First-principles data

| compound | space group | functional | volume [Å3/atom] | experiment |
|---|---|---|---|---|
| monoclinic CuCsPSe₃ | P2₁/c, no. 14 | DFT (r2SCAN) | 29 | - |
| tetragonal GaInBa₈Sb₆O₂₄ | I4̄m2, no. 119 | r²SCAN+rVV10 | 14 | - |
| monoclinic SnTi₆Pb₂Sr₃O₁₈ | Cm, no. 8 | DFT (r2SCAN) | 13 | - |
| cotunnite-type ZrO2 | Pnma | DFT (r2SCAN) | 10 | ZrO2 (P21/c): volume 11.72 Å³/atom (diffraction) |